Calculated properties

Crystal	Symmetry	Method	Remark	Highest optical phonon frequency at Γ [cm⁻¹]	experiment
cubic chromium mononitride	-	BLYP	without LO-TO splitting	503	CrN (Fm-3m): highest zone-centre phonon = 403 cm⁻¹ (film, 300 K, far-infrared ellipsometry)
α′-gallium sesquisulfide	#9	r²SCAN	without LO-TO splitting	405	highest zone-centre phonon = 411 cm⁻¹ (powder, infrared spectroscopy)
orthorhombic potassium thioantimonate	-	r²SCAN	without LO-TO splitting	378	highest zone-centre phonon = 390 cm⁻¹ (powder, Raman)
pyrope (Mg₃Al₂Si₃O₁₂)	-	r2SCANh	without LO-TO splitting	1083	-
rock-salt potassium chloride	-	rVV10	without LO-TO splitting	154	highest zone-centre phonon = 145.4 cm⁻¹
B2 cesium chloride	-	optB86b-vdW	without LO-TO splitting	102	CsCl (Pm-3m): highest zone-centre phonon = 101 cm⁻¹ (film, far-infrared transmission)
zinc-blende CdTe	F-43m	SCAN	without LO-TO splitting	136	highest zone-centre phonon = 141 cm⁻¹ (Raman scattering)
Cr2O3	R-3c	BEEF-vdW	without LO-TO splitting	606	-
cubic diamond (carbon)	-	RPBE	without LO-TO splitting	1278	highest zone-centre phonon = 1332 cm⁻¹ (diamond, single crystal, T2g, Raman)
cesium hexaiodostannate(IV)	#225	HSE06	without LO-TO splitting	163	-
1T-platinum(IV) sulfide	#164	LDA	without LO-TO splitting	336	PtS2 (P-3m1): highest zone-centre phonon = 343 cm⁻¹ (film, Raman)
Ag2MoO4	Fd-3m	LDA	without LO-TO splitting	842	highest zone-centre phonon = 873 cm⁻¹ (powder, micro-Raman)
hexagonal gallium(III) nitride	-	r2SCAN0	without LO-TO splitting	732	highest zone-centre phonon = 692 cm⁻¹ (300 K, inelastic x-ray scattering)
zinc-blende indium(III) arsenide	#216	PBE+D3	without LO-TO splitting	209	highest zone-centre phonon = 217.3 cm⁻¹ (zinc blende, 300 K, Raman)
cubic spinel zinc gallate	-	revPBE+D3	without LO-TO splitting	681	highest zone-centre phonon = 714 cm⁻¹ (Raman)
c-zirconium oxide	-	r2SCAN+D4	without LO-TO splitting	579	ZrO2 (monoclinic, P21/c): highest zone-centre phonon = 753 cm⁻¹ (powder, Raman spectroscopy)